We ran HSE06 on DyCuGe in P63mc and found that its Debye temperature is 328 K.
We ran PBE+D3 on ErFeO₃ orthoferrite and found that its static permittivity is 50.2.
When Cs2W3O9(TeO3) in P63 is calculated with HSE06, corrected for spin-orbit coupling, the calculated band gap is 3.91 eV.
We ran PBE0 on Ag₂In₂GeSe₆ in Cc, no. 9 and found that its lattice constant a is 12.920 Å, its lattice constant b is 7.640 Å, its lattice constant c is 12.850 Å and its cell angle β is 109.16 degrees. Measurements on it find a = 12.692, b = 7.492, c = 12.644 Å (on the paper's own axes).
We ran r2SCANh on Heusler Ni₂MnSn in Fm3̄m, no. 225 and found that its volume is 13.7 Å³/atom. When Ni2MnSn (Fm-3m) is measured, the volume is 13.85 Å³/atom (diffraction).
We ran r2SCANh on scheelite-type BaMoO4 in I41/a and found that its bulk modulus is 64 GPa. In the lab, it shows a bulk modulus of 56 GPa (scheelite, high-pressure synchrotron powder X-ray diffraction).
When B11 TiAu in P4/nmm, no. 129 is calculated with OFR2, the energy of formation is -0.47 eV/atom.
When ZnAs2 in P21/c is calculated with LAK, the lattice constant a is 9.429 Å, the lattice constant b is 7.839 Å, the lattice constant c is 8.164 Å and the cell angle β is 102.44 degrees. Measurements on it find a = 9.287, b = 7.691, c = 8.01 Å (X-ray diffraction, on the paper's own axes).
We ran OFR2 on CeOs4P12 in Im-3 and found that its elastic constant C33 is 360 GPa, its elastic constant C44 is 122 GPa and its elastic constant C66 is 122 GPa.
We ran vdW-DF-cx on SmAlO3 in Pnma (remark: 4f levels left out) and found that its calculated least direct gap is 4.72 eV.
When Mn₃Sn in P6₃/mmc, no. 194 is calculated with vdW-DF2, the volume is 15.5 Å³/atom. In experiments on it, the volume is 15.77 Å³/atom (diffraction).
We ran revTPSS on Cs2In2(Te4O10)(TeO3)2 in P-1 and found that its calculated least direct gap is 3.21 eV.
We ran HSE06 on ZrSi2 in Cmcm (remark: perhaps far from converged in the k-mesh) and found that its elastic constant C33 is 310 GPa, its elastic constant C44 is 116 GPa and its elastic constant C66 is 120 GPa.
We ran optB88-vdW on Mn₇SiO₁₂ in I4₁/acd, no. 142 and found that its lattice constant a is 9.488 Å and its lattice constant c is 18.667 Å. In the lab, it shows a = 9.426, c = 18.696 Å (diffraction).
When GdFeO3 in Pnma is calculated with rVV10, the bulk modulus is 168 GPa. In the lab, it shows a bulk modulus of 182 GPa (GdFeO3-type perovskite, isothermal, from high-pressure compression).
When LaB₄ in P4/mbm, no. 127 is calculated with AM05, the lattice constant a is 7.260 Å and the lattice constant c is 4.147 Å. Experimentally, LaB4 (P4/mbm) has a = 7.324, c = 4.181 Å.